[DFT-r2SCAN] ordered AgTe0.5S1.5 (space group Cc): a = 6.835 Å, b lattice parameter = 11.56 Å, lattice parameter c = 7.937 Å [measured: a = 6.783, b = 11.567, c = 7.693 Å (single crystal, 300 K, single-crystal X-ray diffraction, on the paper's own axes)]